According to r²SCAN, the neutral oxygen interstitial (O_i) in orthorhombic nickel monosilicide (Pmmn, No. 59) (32-site supercell, μ_Si at the Si-rich limit) has a defect formation energy of 0.6 eV.
At the GGA-PBEsol level, the (110) facet of gupeiite (triiron silicide) (3.9 Å thick film) shows a magnetization M of 1.6 μ_B/atom.
At the GGA-PBE level, a sheet of 2H-MoTe2 (P63/mmc) (3 layers) shows a computed minimum direct band gap of 1.053 eV. Experiment gives bulk MoTe2 (P63/mmc) a smallest direct gap of 1.03 eV (room-temperature photoluminescence).
At the GGA-PBE level, a neutral vacancy on the bromine sublattice (V_Br) in rock-salt silver bromide (Fm-3m, No. 225) (32-site supercell, μ_Ag at the Ag-rich limit) shows a defect formation energy of 1.7 eV.
At the PET-OMat-S (machine-learned potential) level, the (100) facet of orthorhombic TaMo (Cmmm, No. 65) (9.7 Å thick film) shows a γ_surf of 3.0 J/m^2.
According to HSE06@PBE, the (0001) facet of trigonal CaMg2Sb2 (P-3m1, No. 164) (22.7 Å thick film) has a computed band-gap energy of 1.8 eV.
According to GGA-PBEsol, the (100) facet of orthorhombic NiZnAs2Te2 (Pmn21, No. 31) (8.7 Å thick film) has a γ_surf of 0.2 J/m^2.
According to GGA-PBE, a substitutional boron impurity at the carbon site (B_C) in perovskite MgCNi3 (1/8 substitution) (remark: doubtful) has a density of states within about 0.4 eV of the Fermi energy of 0.669 states/eV per atom.